{"compound": "1T-SnSSe", "system": "2D sheet, 3 layers", "method": "HSE06@PBE", "calculated direct band gap [eV]": 1.716}
{"compound": "In6PSb5", "space_group": "C2", "system": "(100) surface, 20.4 Å film", "method": "MS-PBEl", "calculated direct band gap [eV]": 0.356}
{"compound": "Sr2Sb", "space_group": "I4/mmm", "system": "(100) surface, 4.9 Å film", "method": "HSE03", "calculated direct band gap [eV]": 0.600}
{"compound": "Na2HgF4", "space_group": "C2/m", "system": "(001) surface, 10.2 Å film", "method": "HSE06", "calculated direct band gap [eV]": 4.404}
{"compound": "SrGaTaO5", "space_group": "C2/c", "system": "(110) surface, 10.4 Å film", "method": "PBEsol", "calculated direct band gap [eV]": 3.686}
{"compound": "Sn4GeS5Se5", "space_group": "Cm", "method": "HISS+SOC", "calculated direct band gap [eV]": 1.566, "hole effective mass (harmonic mean over directions) [m0]": 0.469}
{"compound": "HfTeSe4", "space_group": "C2/m", "system": "2D sheet, 2 layers", "method": "LDA", "calculated direct band gap [eV]": 0.829}
{"compound": "WMo2S3Te3", "space_group": "Cm", "system": "2D sheet, 1 layer", "method": "HISS", "calculated direct band gap [eV]": 1.938, "hole effective mass (harmonic mean over directions) [m0]": 2.420}
{"compound": "In2GaNSb2", "space_group": "P3m1", "system": "(11-20) surface, 6.2 Å film", "method": "HSE06", "calculated direct band gap [eV]": 0.862}
{"compound": "KTe", "space_group": "P63/mmc", "system": "(11-20) surface, 5.6 Å film", "method": "N12", "calculated direct band gap [eV]": 1.071}
{"compound": "Hg3STe2", "space_group": "I-4m2", "system": "(100) surface, 8.9 Å film", "method": "N12-SX", "calculated direct band gap [eV]": 1.043}
{"compound": "BeTl2SiTe4", "system": "(100) thin film, about 8 Å thick (on the ordered crystal's own axes), with S for the outermost Te", "method": "PBEsol", "calculated direct band gap [eV]": 0.801}
{"compound": "SnGe2", "space_group": "Cmcm", "system": "(110) surface, 8.2 Å film, hydrogen-capped", "method": "r2SCAN", "calculated direct band gap [eV]": 1.249}
{"compound": "Cd4ZnS4Te", "space_group": "R3m", "system": "(11-20) surface, 8.3 Å film", "method": "PBEsol", "calculated direct band gap [eV]": 1.459}
{"compound": "MoTe2", "space_group": "P-6m2", "system": "2D sheet, 2 layers", "method": "r2SCAN+rVV10", "calculated direct band gap [eV]": 1.150, "expt.": "bulk MoTe2 (P63/mmc): smallest direct gap = 1.06 eV (spectroscopic ellipsometry)"}
{"compound": "KNaTl2O2", "space_group": "Cm", "system": "(010) surface, 7.1 Å film", "method": "HSE06", "calculated direct band gap [eV]": 2.199}